First-principles data

Q: What does PBE+U give for Cs2KNi2F9 (P63/mmc, #194)?
A: The enthalpy of formation is -2.48 eV per atom.

Q: What does DFT (LDA) give for Pb4HgSnTe6 (P-3m1, #164) (remark: doubtful: it includes the strain energy of another functional's geometry)?
A: The enthalpy of formation is -0.30 eV per atom.

Q: What does DFT-PBE give for ordered AgTa0.5Nb0.5O3 (R3, #146) (+1.5% biaxial strain in the (0001) plane) (remark: doubtful)?
A: The CBM effective mass is 0.80 m0.

Task: estimate the vdW-DF-cx result for ordered PtS0.5Se1.5 (P2/m, #10).
Answer: cell volume per atom 20.6 Å³/atom

Task: estimate the DFT-PBE result for CaNi2 (Fd-3m, #227) (on the lattice of CaPd2).
Answer: B0 29 GPa

Q: What does DFT (r2SCAN) give for cubic lead zirconate (started as Pmmm) (remark: doubtful: it includes the strain energy of another functional's geometry)?
A: The enthalpy of formation is -2.72 eV per atom.

Task: estimate the HSE06@PBE result for ordered Sn0.5Si0.5O2 (I41md, #109).
Answer: calculated band-gap energy 4.56 eV

Task: estimate the PBE+D3(BJ) result for a sheet of Ga2SeS (+1.5% biaxial strain in its plane).
Answer: strain energy per atom 3.971 meV/atom and mean normal membrane stress (tension positive) 1.390 N/m

Q: What does SCAN give for RhNiCuAl3 (Amm2)?
A: The density of electronic states g(E) within roughly 0.2 eV on either side of the Fermi level is 0.315 states/eV per atom.

Task: estimate the DFT-PBEsol result for Ga2Al2SnO8 (C2/m, #12) (+2% biaxial strain in the (100) plane, other dimensions held).
Answer: CBM effective mass 0.30 m0

Q: What does DFT-PBEsol give for RbSb2 (Fd-3m, #227)?
A: The calculated density is 5.621 g/cm3, the nearest-neighbor distance averaged over all atoms is 3.438 Å, the a-axis lattice constant is 9.195 Å and the average of the 16 shortest interatomic distances from the Rb site is 3.855 Å.

Q: What does SevenNet-0 (machine-learned potential) give for ordered Sc0.6In0.4N (I4/mmm, #139)?
A: The C44 is 100.5 GPa, the Hill-averaged Poisson ratio is 0.277, the speed of sound (longitudinal, polycrystalline) is 7.384 km s⁻¹, the polycrystalline shear wave velocity is 4.104 km s⁻¹ and the Debye temperature from elastic constants is 593.0 K.

Q: What does DFT-PBEsol give for Sn3S2Se (P-3m1) (+1% uniaxial strain along [11-20])?
A: The strain energy per atom is 0.450 meV/atom and the axial stress under uniaxial loading (tensile positive) is 0.605 GPa.

Q: What does DFT (r2SCAN) give for Ba3VRhO6 (C2/c, #15)?
A: The calculated E_CBM − E_VBM over the mesh k-points only (may exceed the true Eg, taken as 0 if below 0.1 eV) is 0.96 eV.

Task: estimate the DFT-PBE result for magnetite (Fe3O4) (Fd-3m) (remark: not the ground state).
Answer: density of electronic states g(E) within roughly 0.4 eV on either side of the Fermi level 0.968 states/eV per atom, DOS spin polarization near EF -31.25 % and largest on-site spin moment 3.876 μB
When it is measured, the ordered moment is 3.6 μB (single crystal, for Fe, 298 K, B (octahedral) site, possibly 1.2% Ti, room temperature uncertain).

Task: estimate the DFT (LDA) result for rock-salt scandium antimonide.
Answer: calculated band-gap energy 0.00 eV

Q: What does PET-OMat-S (machine-learned potential) give for Nb3W4Mo (Cmm2, #35) (+1% biaxial strain in the (001) plane)?
A: The strain energy per atom is 3.718 meV/atom and the average in-plane stress (σxx + σyy)/2 (tensile > 0) is 3.418 GPa.

Task: estimate the GW (G₀W₀@PBE) result for ordered Ge0.25Si0.75O2 (Immm, #71).
Answer: calculated smallest direct gap 6.559 eV

Task: estimate the PET-MAD-S 1.6 (machine-learned potential) result for HfZrNbN3 (I4mm, #107) (+2% biaxial strain in the (001) plane).
Answer: strain energy per atom 15.62 meV/atom and average in-plane stress (σxx + σyy)/2 (tensile > 0) 10.24 GPa

Task: estimate the MACE-MPA-0 (machine-learned potential) result for magnesium silicon nitride (MgSiN2) (R3m, #160) (on the lattice of MgGeN2).
Answer: arithmetic mean of the Voigt and Reuss shear moduli 48.68 GPa, Hill-averaged Young's modulus 122.7 GPa, C11 145.9 GPa, C12 75.70 GPa, C13 26.84 GPa and C33 218.8 GPa
As measured, unstrained MgSiN2 (Pna21) has a shear modulus of 113 GPa (powder) and a Young's modulus of 281 GPa (powder).

Q: What does CHGNet 0.3.0 (machine-learned potential) give for cubic perovskite lead metastannate?
A: The minimum optical phonon frequency ω_min at the Γ point (imaginary modes negative) is -174.8 cm⁻¹.

Q: What does DFT-PBE give for ScRuGe2 (Fm-3m, #225) (remark: without LO-TO splitting)?
A: The highest phonon wavenumber at q = 0 (without LO–TO splitting) is 228 cm⁻¹.

Task: estimate the PET-OMat-S (machine-learned potential) result for Fe3Ni2 (Fmmm, #69).
Answer: enthalpy of formation 0.00 eV per atom

Task: estimate the DFT-PBEsol result for Ba2CuMoSe6 (I4/m).
Answer: density of electronic states g(E) within roughly 0.2 eV on either side of the Fermi level 0.457 states/eV per atom, DOS spin polarization near EF 81.60 % and largest on-site spin moment 1.029 μB